{"compound": "Mg8IrBi2 intermetallic", "space_group": "C2/m", "system": "Mössbauer signal from 193Ir nuclei", "method": "r²SCAN", "δ(Ir) relative to metallic Ir [mm/s]": 0.39}
{"compound": "La4SeS3", "space_group": "Cmmm", "method": "r2SCAN+rVV10", "lanthanum 5d occupation number per atom": 2.1, "lanthanum 4f occupation number per atom": 0.2, "occupied La 4f band center relative to the Fermi level [eV]": -2.42, "selenium 4p occupation number per atom": 4.4, "occupied Se 4p band center relative to the Fermi level [eV]": -4.34, "sulfur 3p occupation number per atom": 4.5}
{"compound": "Na2NiGaF7", "space_group": "Imma", "method": "r2SCAN+U", "conduction-band effective mass [m0]": 0.58}
{"compound": "low-cristobalite GaPO4", "lab value": "GaPO4 (P3121): band gap = 7.1 eV", "method": "HSE", "calculated smallest direct gap [eV]": 6.63, "calculated band gap with SOC [eV]": 6.63}
{"compound": "lanthanum bismuth arsenide (La8Bi5As)", "space_group": "I-4", "method": "r2SCAN+rVV10", "average Bader volume per La atom [Å3]": 26.3, "average Bader volume per Bi atom [Å3]": 43.3, "average Bader volume per As atom [Å3]": 35.6}
{"compound": "rhombohedral In2O3", "lab value": "optical gap = 3.7 eV (corundum (α))", "method": "GW (G₀W₀@r2SCAN)", "calculated VBM–CBM gap [eV]": 2.99}
{"compound": "potassium terbium erbium selenide (K2TbErSe4)", "space_group": "P2/m", "method": "r2SCAN+rVV10", "m_e* along b [m0]": 0.46, "conduction-band effective mass at 3° from the a axis [m0]": 0.48, "m_e* at 3° from the ab-plane normal [m0]": 0.73}
{"compound": "YPd7Ge2", "space_group": "I4/mmm", "method": "r²SCAN", "germanium 4p occupation number per atom": 2.7, "occupied Ge 4p band center relative to the Fermi level [eV]": -4.24}
{"compound": "Cs3RbAu4 intermetallic", "space_group": "Pmmm", "method": "r2SCAN with spin–orbit coupling", "magnitude of the valence-band spin splitting [meV]": 0.00, "valence-band spin-splitting constant [eV Å]": 0.00, "conduction-band spin splitting [meV]": 0.00, "spin-splitting parameter α of the conduction band [eV Å]": 0.00}
{"compound": "RhO(OH)", "space_group": "Pmn21", "method": "r2SCAN shifted to the HSE06 gap", "lowest photon energy with direct absorption coefficient α_dir ≥ 1 μm⁻¹ [eV]": 3.20, "calculated absorption onset relative to the band gap [eV]": 0.43, "lowest photon energy with direct absorption coefficient α_dir ≥ 10 μm⁻¹ [eV]": 3.30, "direct absorption coefficient at 589 nm [per μm]": 0.00, "theoretical maximum power conversion efficiency of a 0.5 μm thick solar cell from direct absorption [%]": 2.3}
{"compound": "yttrium iron iridium boride (Y2Fe3Ir2B4)", "space_group": "Fmmm", "method": "r²SCAN", "resistivity–mean free path product along the worst axis [×10⁻¹⁶ Ω m²]": 96.1}
{"compound": "sodium indium actinium fluoride (Na2InAcF8)", "space_group": "P2/m", "method": "r2SCAN shifted to the HSE06 gap", "refractive index in the long-wavelength limit": 1.48, "high-frequency dielectric constant": 2.18, "refractive index n (λ = 589 nm)": 1.48, "birefringence in the long-wavelength limit": 0.019, "birefringence at a wavelength of 589 nm": 0.020, "Abbe number (ν_d)": 85}
{"compound": "Ta14NbRh intermetallic", "space_group": "Cmmm", "method": "r²SCAN", "resistivity–mean free path product along the worst axis [×10⁻¹⁶ Ω m²]": 13.6}
{"compound": "CaFePuO6", "space_group": "P-31c", "method": "r2SCAN+U", "oxygen 2p occupation number per atom": 4.7, "oxygen 2p band centre (filled states only, valence band top at zero) [eV]": -2.44}
{"compound": "double perovskite Sr2ScReO6", "method": "r²SCAN", "separation of the two highest valence bands in the VBM spin channel [eV]": 0.00}
{"compound": "NiRh4Pt5 intermetallic", "space_group": "Pmmm", "method": "r²SCAN", "PDOS(E_F) of nickel 3d orbitals per eV per atom of Ni": 1.34, "PDOS(E_F) of rhodium 4d orbitals per eV per atom of Rh": 1.72, "PDOS(E_F) of platinum 5d orbitals per eV per atom of Pt": 1.06}
{"compound": "yttrium tin telluride (Y4SnTe4)", "space_group": "C2/m", "method": "r2SCAN+rVV10", "bulk modulus K [GPa]": 42}
{"compound": "copper iron sulfide (CuFeS2)", "space_group": "I-42d", "lab value": "band gap = 0.53 eV (chalcopyrite, 298 K)", "method": "HSE", "calculated VBM–CBM gap [eV]": 1.58}
{"compound": "K4BaGe3O9", "space_group": "C2", "method": "r²SCAN", "average Bader volume per K atom [Å3]": 20.3, "average Bader volume per Ba atom [Å3]": 24.4, "average Bader volume per Ge atom [Å3]": 8.4, "average Bader volume per O atom [Å3]": 18.1}
{"compound": "ScCmSe3", "space_group": "Cmcm", "method": "r²SCAN", "separation of the two highest valence bands in the VBM spin channel [eV]": 0.21}
{"compound": "strontium iridium oxide (Sr3Ir2O7)", "space_group": "P2/c", "method": "r²SCAN", "B/G": 2.87, "longitudinal sound velocity [km s⁻¹]": 5.31, "transverse acoustic velocity [km s⁻¹]": 2.59, "mean sound velocity v_m [km s⁻¹]": 2.91, "Debye temperature T_D [K]": 366, "minimal lattice thermal conductivity (k_min) [W m-1 K-1]": 1.0}
{"compound": "La3Ga4Al4 intermetallic", "space_group": "Immm", "method": "r²SCAN", "elastic stiffness C44 [GPa]": 61.9, "elastic stiffness C55 [GPa]": 60.3, "elastic stiffness C66 [GPa]": 58.0}
{"compound": "Rb2C2O4", "space_group": "P21/c", "method": "r²SCAN", "conduction-band effective mass [m0]": 5.10}
{"compound": "Sr2Pd2Cu intermetallic", "space_group": "Immm", "method": "r²SCAN", "plasma frequency [eV]": 4.21, "rms electron group velocity at E_F [×10⁵ m/s]": 7.08, "interconnect figure of merit ρλ [×10⁻¹⁶ Ω m²]": 19.9, "lowest free-carrier plasma energy [eV]": 3.59, "largest principal plasma frequency [eV]": 4.53, "ρλ along the most favorable axis [×10⁻¹⁶ Ω m²]": 16.9}
{"compound": "MnTeCl6", "space_group": "C2/m", "method": "r2SCAN+U+rVV10", "distance to the convex hull [meV atom⁻¹]": 87, "crystal density [g/cm3]": 2.99, "formation energy with SOC [eV/atom]": -0.965}
{"compound": "La2MgHfO6", "space_group": "P21/c", "method": "r2SCAN shifted to the HSE06 gap", "refractive index in the long-wavelength limit": 2.01, "high-frequency dielectric constant": 4.05, "refractive index n (λ = 589 nm)": 2.04, "birefringence in the long-wavelength limit": 0.032, "birefringence at a wavelength of 589 nm": 0.034, "Abbe number (ν_d)": 44}
{"compound": "La3As2O7Cl", "space_group": "P42/mnm", "method": "HSE", "calculated VBM–CBM gap [eV]": 4.34}
{"compound": "lanthanum copper silicide (LaCuSi)", "space_group": "P63/mmc", "method": "r²SCAN", "elastic stiffness C11 [GPa]": 164, "elastic stiffness C12 [GPa]": 45.1, "elastic stiffness C13 [GPa]": 62.8, "elastic stiffness C33 [GPa]": 115, "elastic stiffness C44 [GPa]": 48.4}
{"compound": "potassium indium ruthenium oxide (K2In2RuO6)", "space_group": "C2/m", "method": "r²SCAN", "electron density-of-states effective mass [m0]": 2.3, "effective DOS N_c (T = 300 K) [per cm³]": 8.7e+19, "separation between the lowest conduction band and the next one of the same spin [eV]": 0.49, "separation between the spin-up and spin-down conduction band minima [eV]": 1.51, "m_h* [m0]": 1.7, "m_dh* [m0]": 4.6}
{"compound": "Ba8Pd5Au intermetallic", "space_group": "I-4", "method": "r²SCAN", "barium 5p occupation number per atom": 6.0, "occupied Ba 5p band center relative to the Fermi level [eV]": -14.13, "palladium 4d occupation number per atom": 9.7, "occupied Pd 4d band center relative to the Fermi level [eV]": -2.66, "gold 5d occupation number per atom": 9.8, "occupied Au 5d band center relative to the Fermi level [eV]": -4.71}
{"compound": "MgPt(BO3)2", "space_group": "R-3", "method": "r²SCAN", "magnitude of C_Q(B) [MHz]": 2.71, "highest nuclear quadrupole resonance frequency of boron [MHz]": 1.36, "O-site V_zz [×10²¹ V/m²]": 10.9, "η of the EFG at O": 0.93, "magnitude of C_Q(O) [MHz]": 6.75, "highest nuclear quadrupole resonance frequency of oxygen [MHz]": 1.81}
{"compound": "Ti3Nb3Sn2 intermetallic", "space_group": "R32", "method": "r²SCAN", "average Bader volume per Ti atom [Å3]": 12.3, "average Bader volume per Nb atom [Å3]": 19.7, "average Bader volume per Sn atom [Å3]": 25.2}